DFT results

Formula	Symmetry	Case	Theory	Volume [Å³/atom]	experimental value
tetragonal Rb$_{2}$O$_{8}$IBr	#119	at a pressure of 7.5 GPa	SG4	15.9	-
triclinic Li$_{4}$Bi$_{2}$Al$_{2}$Se$_{3}$S$_{5}$	#1	-	DFT-PBEsol	23.3	-
monoclinic Rb$_{2}$CaZn$_{2}$S$_{4}$	#12	-	DFT-PBEsol	24.3	-
monoclinic C$_{6}$H$_{18}$Si$_{2}$Po	#15	-	HSE06+D3	11.1	-
Nb2Co	P-3m1	-	SevenNet-0 (machine-learned potential)	15.8	-
monoclinic SnF$_{4}$ (tin(IV) fluoride)	#15	-	PET-OMAD-S+D3(BJ) (machine-learned potential)	11.0	SnF4 (I4/mmm): volume = 13.01 Å³/atom (diffraction)
PbTiAs2O8	P-3	-	optB86b-vdW	13.4	-
orthorhombic La$_{3}$LuBiSb$_{3}$	#38	(001)-plane biaxial strain: +0.75%	DFT-r2SCAN	34.2	-